DFT results

r²SCAN, for the best-conducting or the mean polarisation run on rock-salt ZrSe finished: lowest plasmon energy (best-conducting or mean polarization) = 3.65 eV
HSE06 run on Li₃AgS₂ (Ibam) finished: formation enthalpy = -1.1 eV atom⁻¹
r2SCAN run on MgCd2Te3 (Cc) finished: modulus of elasticity in shear = 14 GPa, Young's modulus = 37 GPa
PBEsol run on Zr₃O (R3̄c), (112̄3) face finished: surface formation energy = 1.9 J m⁻²
HSE06 run on CaZn2P2 (P-3m1) finished: computed band gap Eg = 1.5 eV
strained cells' stresses (r²SCAN+rVV10) run on ordered Sn₀.₂Ge₀.₈Te₀.₈Se₀.₂ (R3m) finished: longitudinal modulus M passed to AMSET = 73 GPa
r2SCAN run on Na4Si23 (Pm-3n) finished: average volume per atom = 20 Å3/atom [lab value: volume = 19.63 Å³/atom (diffraction)]
PBEsol run on CoNiSi₄ (R3̄m) finished: bulk modulus K = 183 GPa
r²SCAN0 run on ordered Sr₀.₂Ca₀.₈O (C2/m) finished: formation enthalpy = -3.1 eV atom⁻¹
derived from AMSET without the carriers' screening of phonons (r²SCAN's bands fitted to HSE06's, with spin-orbit coupling), and from the phonons' Boltzmann equation (r²SCAN+rVV10) run on ordered BeSnAs₁.₅P₀.₅ (C2) finished: n-type zT_max at 600 K with κ_lat extrapolated from 300 K = 0.134
r2SCAN run on V₂Si₂O₇ (Fd3̄m) finished: calculated density = 4.74 g/cm^3, formation energy ΔEcp relative to the most competing phases = 87 meV atom⁻¹, cohesive energy Ec = 6.27 eV atom⁻¹
r2SCAN run on YSi₃ (I4/mmm) finished: formation enthalpy = -0.3 eV atom⁻¹
r2SCAN run on Cu2HfGa (Fm-3m) finished: average volume per atom = 14 Å3/atom
HSE06 run on ordered Mg₀.₂Cd₀.₈Te (I4̄m2) finished: average volume per atom = 35 Å3/atom
ensemble Monte Carlo (on r²SCAN's valleys corrected by HSE06) run on CaCd2P2 (P-3m1) finished: electron drift velocity vd (E = 100 kV/cm, T = 600 K) = 0.80 10⁷ cm/s
r²SCAN+rVV10 run on MgPd2Pt5 (I4/mmm) finished: bulk modulus K = 228 GPa
r2SCAN run on Hf₂N₂Se (P3̄m1) finished: lattice thermal conductivity along the a axis at room temperature from the Boltzmann transport equation with r2SCAN = 18.90 W/m·K, κph(300 K) parallel to b from the Peierls–Boltzmann equation at the r²SCAN level = 18.90 W/m·K, c-axis κ_lat at room temperature from first-principles Boltzmann transport (r²SCAN) = 7.74 W/m·K, phonon MFP at 50% of cumulative κL at room temperature from the Boltzmann transport equation with r2SCAN = 34.7 nm, average lattice thermal conductivity κL at room temperature without isotope scattering (Boltzmann transport equation, r2SCAN) = 16.56 W/m·K, four-phonon scattering rate of heat-carrying phonons normalized to their total rate at room temperature (Boltzmann equation, r2SCAN functional) = 10.8 %
r2SCAN run on lithium thioindate (LiInS₂) (Pna2₁) finished: r2SCAN electronic dielectric constant = 4.58
r2SCAN run on dimolybdenum carbide (Mo₂C) (P3̄1m) finished: electrical resistivity of a square nanowire 8 nm wide at room temperature (r2SCAN, with any SOC correction) = 58.9 micro-ohm cm, electron transport relaxation time τtr at room temperature (Drude model, r2SCAN, incl. any SOC correction) = 4.6 fs, phonon-limited resistivity at 77 K from the Ziman formula (r2SCAN, including any spin-orbit correction) = 6.62 micro-ohm cm, unscreened plasma frequency (r2SCAN, spin-orbit corrected where applicable) = 4.69 eV, r2SCAN phonon-limited temperature coefficient of resistivity α at room temperature with any correction for spin-orbit coupling = 0.391 % per K, maximum-to-minimum directional resistivity ratio from r2SCAN with any spin-orbit coupling correction = 1.03
r²SCAN+rVV10 run on CsNbTe₃ (P6₃mc) finished: magnetization M = 0.0 μB/atom
r²SCAN, of the electrons alone, at long wavelengths run on Ag₃TaSe₄ (P4̄3m) finished: birefringence Δn = 0.000, real part of the refractive index = 2.275
r2SCAN run on ordered Mg₀.₇₅Zn₀.₂₅O (Cm) finished: largest principal value of the r2SCAN BTE lattice thermal conductivity tensor at room temperature = 41.41 W/m·K
r2SCAN run on Mg₃TcN₄ (Pmn2₁), (010) face finished: surface formation energy = 1.1 J m⁻²
r²SCAN+rVV10 run on PbLa₂Se₄ (I4̄2d) finished: modulus of elasticity in shear = 29 GPa, Young's modulus = 76 GPa